crystal & space group & case & method & result & measured \\
\hline
Ba2AlTaO6 & Fm-3m & - & r²SCAN+D3(BJ) & static dielectric constant 23.0 & - \\
TiO$_2$ (titanium dioxide) & Pna2$_1$, no. 33 & ε_[010] = -1%, uniaxial & Buckingham (force field) & volume 25.5 Å³ per atom & unstrained TiO2 (P42/mnm): volume = 10.38 Å³/atom (diffraction) \\